formula	space group	system	theory	V/N [Å^3/atom]	observed
ScInSi2O7	C2	-	SevenNet-l3i5 (machine-learned potential)	12	-
TaReS3Te	P3m1	-	PBE+D3(BJ)	19	-
InGaAl4N6 (indium gallium aluminum nitride)	P3m1	-	PET-OMat-S (machine-learned potential)	12	-
anhydrite (CaSO4)	Cmcm	-0.8% uniaxial strain along [100]	LDA	12	unstrained CaSO4 (Cmcm): volume 12.76 Å³/atom (diffraction)
ScGaN2 (scandium gallium nitride)	R-3m	-	PBEsol	10	-
Au2VO3 (gold vanadium oxide)	C2/c	-	PBE+U	16	-
Ag-In-Sn compound Ag2InSn	P-6m2	-	PBE	22	-
Mn2NiO3 (manganese nickel oxide)	P-3m1	-	PBE	10	-
Zn2GaIn3O8	Cm	-	SevenNet-l3i5 (machine-learned potential)	13	-
TiO2 (titanium oxide)	P3121	-	GFN1-xTB (tight binding)	17	TiO2 (P42/mnm): volume 10.39 Å³/atom (diffraction)
MgPbO2 (magnesium lead oxide)	P4/nmm	[001] axis strained uniaxially by +0.8%	PET-OMAD-S (machine-learned potential)	18	-
Pt4CuAl10	I4/mmm	-2.4% uniaxial strain along [110]	PBE	17	-
RbLiMgF4 (rubidium lithium magnesium fluoride)	P4/mmm	at a pressure of 2 GPa	SevenNet-l3i5+D3(BJ) (machine-learned potential)	14	-
TaVCN	Pmm2	at a pressure of 4 GPa	PET-MAD-S 1.6 (machine-learned potential)	10	-
Li2FeCuO4 (lithium iron copper oxide)	I-4m2	-	PET-OMat-S (machine-learned potential)	9	-
V2CdP2 (vanadium cadmium phosphide)	P4mm	at a pressure of 10 GPa	PET-OMat-S (machine-learned potential)	17	-